Calculated properties

We ran r2SCAN+D3(BJ)-ATM on Ag2 S3 Si1 [Cmc21] and found that its theoretical direct band gap is 2.177 eV.
We ran HSE on ZnGaAsS [R3m] (on the lattice of CdGaAsS) and found that its theoretical direct band gap is 1.193 eV.
We ran r²SCAN on Al1 Lu1 Mg1 O4 [Imma] (+2% uniaxial strain along [010]) and found that its theoretical direct band gap is 3.695 eV.
We ran PBE0 on Cd1 Se6 Zn5 [P3m1] and found that its theoretical direct band gap is 2.652 eV. In experiments on Cd1 Se6 Zn5 (alloy, F-43m), the band gap is 2.43 eV (295 K, free-exciton photoluminescence).
When Mg2Cd2ZnTe5 [R3m] (+3.38% shear strain between [0001] and [1-100]) is calculated with GGA-PBEsol, the theoretical direct band gap is 1.024 eV.
When Cl6 Cs2 S1 [Fm-3m] is calculated with DD-r2SCANH, the theoretical direct band gap is 4.247 eV.
We ran r²SCAN on CuHg2AlSe4 [I-4] (remark: doubtful: the gap is so narrow that the bands may be crossed or inverted) and found that its theoretical direct band gap is 0.132 eV.
We ran LAK on Mg2ZnSeTe2 [I-4m2] and found that its theoretical direct band gap is 2.265 eV.
We ran GGA-PBEsol on Mg1 Pb2 Sn2 Te5 [Imm2] and found that its theoretical direct band gap is 0.492 eV.
We ran PBEsol+SOC on S1 Se1 Sn4 Te2 [R-3m] (on the lattice of Pb4SSeTe2) (remark: doubtful: the gap is so narrow that the bands may be crossed or inverted) and found that its theoretical direct band gap is 0.114 eV.
When Mo1 N3 Y1 [Ama2] (-0.75% biaxial strain in the (010) plane) is calculated with r²SCAN, the theoretical direct band gap is 1.662 eV.
When S1 Se1 Zr1 [P21/m] (+0.75% biaxial strain in the (100) plane) is calculated with DD-r2SCANH, the theoretical direct band gap is 1.808 eV.
When C1 N2 Zn1 [I-4m2] is calculated with DFT-LDA, the theoretical direct band gap is 3.444 eV.
When thortveitite-type In2Si2O7 (-2.4% uniaxial strain along [010], other dimensions held) is calculated with HSE, the theoretical direct band gap is 5.036 eV.
We ran PBE0 on Be1 Se6 Zn5 [P3m1] and found that its theoretical direct band gap is 3.386 eV.
We ran DSH on Cs1 Na1 O4 Os1 [I-4] (-0.5% biaxial strain in the (100) plane) and found that its theoretical direct band gap is 5.164 eV.
We ran HSE on As1 Cd4 Cs1 P2 [P4/mmm] (on the lattice of CsMg4P2As) and found that its theoretical direct band gap is 1.191 eV.
We ran DD-PBE0 on Ca1 Cl1 In1 S1 [R3m] and found that its theoretical direct band gap is 3.708 eV.
When B1 Nb1 O4 [F-43m] is calculated with DD-PBE0, the theoretical direct band gap is 8.289 eV.
We ran GW (G₀W₀@PBE) on half-Heusler LiZnAs [F-43m] and found that its theoretical direct band gap is 1.444 eV. As measured, it has a band gap of 1.5 eV (direct).
We ran B1WC on LaGaSe2 [P21] (+3% biaxial strain in the (001) plane) and found that its theoretical direct band gap is 1.545 eV.
When Ba2 La2 O2 S3 [C2/m] is calculated with HISS, the theoretical direct band gap is 3.666 eV.
When H2 Rb2 S1 [C2/c] is calculated with B1WC, the theoretical direct band gap is 4.507 eV.
We ran HSE on GaSb-I (-3% biaxial strain in the (110) plane) and found that its theoretical direct band gap is 0.926 eV, its E_strained − E_unstrained is 20.36 meV/atom and its average in-plane stress (tensile positive) is -3.863 GPa. In the lab, unstrained GaSb (F-43m) shows a band gap of 0.67 eV (298 K).